Crystal, Symmetry, Functional, Volume per atom [A^3/atom], observed
Cu5S2Cl3, C2, r2SCAN, 18.8, -
GaAl3As4, P-43m, HSE06, 22.9, -
Ag2AsS3, Cm, r2SCAN, 22.4, -
Cu3VO4, Pmn21, HSE06, 11.8, -
CdInGaSnP4, P222, r2SCAN+rVV10, 23.9, -
YMo2Si, Cmcm, r2SCAN, 19.5, -
Co3Al2Ge, P-3m1, r2SCAN+rVV10, 11.3, -
elpasolite Cs2NaScF6, Fm-3m, r2SCAN, 17.1, -
Be4Si2C5, P-3m1, r2SCAN, 8.4, -
YAlTeO6, P312, r2SCAN, 11.9, -
MgSi16O32, P2/m, r2SCAN, 16.9, -
YAsO4, P21/c, r2SCAN, 12.4, YAsO4 (I41/amd): volume = 12.40 Å³/atom (diffraction)
CsPt9CuSiAs2, Amm2, r2SCAN, 18.3, -
PtWO4, P-1, r2SCAN+U, 12.9, -
In8Al, I4/mmm, r2SCAN, 25.3, -
TaMo8Fe, P4/m, r2SCAN, 15.5, -